crystal & space group & case & theory & remark & result & measured \\
\hline
hexagonal CsBa₂PI₂ & P6̄m2, hexagonal & lattice parameters set to CsBa₂PBr₂ values & LAK & doubtful & orientationally averaged effective hole mass (harmonic average) 1.896 m₀ & - \\
orthorhombic ScGe & Cmcm, orthorhombic & - & PBE & - & computed bandgap energy 0.00 eV & - \\
rhombohedral Y₂O₃ & R3̄c, rhombohedral & - & SevenNet-0 (machine-learned potential) & - & lowest ω_opt(Γ) (< 0 if imaginary) 135.5 cm-1 & - \\
PbSrZr2O6 & Cm & - & PBE & - & relative total energy (Amm2 phase taken as zero) -2.62 meV/atom & - \\
NbSe₂ & - & two-dimensional structure, +0.5% equibiaxial in-plane strain & PBE & - & mean density of states in a window of roughly ±0.2 eV centred on E_F 0.918 states/eV per atom; strain energy 0.602 meV/atom; average in-plane stress σ_2D (+ tensile, − compressive) 0.592 N/m & - \\
Ga3PAsSb & Imm2 & - & PET-MAD-S 1.6+D3(BJ) (machine-learned potential) & - & heat of formation -0.35 eV/atom & - \\
CuCo5Te8 & F-43m & - & PET-OMat-S (machine-learned potential) & - & heat of formation -0.15 eV/atom & - \\
monoclinic Pt₃PdGeSi₃ & Pm, monoclinic & biaxial ε_∥ = -0.5%, (010) plane & r2SCAN & - & lattice parameter a 5.632 Å; unit-cell parameter b 3.619 Å; c-axis length 6.011 Å; ρ 11.50 g/cc; nearest-neighbor distance averaged over all atoms 2.427 Å; minimum first-shell distance around Pd 2.462 Å & - \\
wurtzite InN & P6₃mc, hexagonal & biaxial ε_∥ = +1.5%, (0001) plane & GFN1-xTB (tight binding) & - & atomic volume 17.7 Å3/atom & unstrained InN (P63mc): volume = 15.39 Å³/atom (diffraction) \\
SnSTe & - & two-dimensional structure & PBEsol & doubtful & workfunction 5.48 eV & - \\
Li2PdH4 & I4/mmm & - & r2SCAN & - & computed bandgap energy 1.68 eV & - \\
WMoS2Se2 & - & sheet & HSE06 & - & computed direct gap E_g,dir 1.980 eV & - \\
orthorhombic Ba₃SrTi₂O₈ & Amm2, orthorhombic & lattice parameters set to Ba₃SrZr₂O₈ values & PBE & - & orientationally averaged effective hole mass (harmonic average) 2.453 m₀ & - \\
orthorhombic TiNiSi₄ & Amm2, orthorhombic & at 4 gigapascals & PBE & - & mean density of states in a window of roughly ±0.2 eV centred on E_F 0.558 states/eV per atom & - \\
cubic OsGe & P2₁3, cubic & lattice parameters set to OsSi values & PBEsol & - & nearest-neighbor distance averaged over all atoms 2.416 Å; average Ge-site bond length (4 nearest neighbors) 2.441 Å & - \\
orthorhombic TaIrSi & Pnma, orthorhombic & - & PET-OMAD-S (machine-learned potential) & - & atomic volume 14.5 Å3/atom & volume = 14.64 Å³/atom (diffraction) \\
orthorhombic HfVTi₂O₈ & Cmmm, orthorhombic & - & PBEsol & - & atomic volume 10.7 Å3/atom & - \\
monoclinic Mg₅ZnS₆ & C2/m, monoclinic & uniaxial strain ∥ [100]: -2% & WC & - & strain energy 2.874 meV/atom; tension-positive uniaxial stress -2.651 GPa & - \\
orthorhombic H₂MnFeO₄ & Pmc2₁, orthorhombic & at 6 gigapascals & SCAN & - & mean density of states in a window of roughly ±0.4 eV centred on E_F 0.215 states/eV per atom; spin polarization near the Fermi level -100 %; highest spin magnetic moment among all atomic sites 3.976 Bohr magnetons & - \\
orthorhombic PbBr₂ & Cmce, orthorhombic & (001)-plane biaxial strain: +1%, cell clamped out of plane & LDA & - & computed direct gap E_g,dir 2.333 eV & unstrained PbBr2 (Pnma): band gap = 4.23 eV (from exciton spectrum) \\
PtPdSi2 & Pmn21 & - & LDA & - & lattice parameter a 3.527 Å; unit-cell parameter b 5.542 Å; c-axis length 5.956 Å; ρ 10.20 g/cc; nearest-neighbor distance averaged over all atoms 2.415 Å; minimum first-shell distance around Pt 2.421 Å & - \\
orthorhombic HfZrW₂Mo₂ & Imm2, orthorhombic & - & r2SCAN & - & lattice parameter a 5.347 Å; unit-cell parameter b 5.391 Å; c-axis length 7.593 Å; ρ 12.58 g/cc; nearest-neighbor distance averaged over all atoms 2.833 Å & - \\
orthorhombic Pb₂ZrTiO₆ & Pmm2, orthorhombic & biaxial ε_∥ = +4.5%, (001) plane & HSE06 & doubtful: the cells may differ in a second way, such as a distortion that only some of them made, so their differences needn't come from the stated change & computed bandgap energy 3.39 eV & - \\
cubic MoCu₂Al & F4̄3m, cubic & - & LAK & doubtful & atomic volume 14.2 Å3/atom & - \\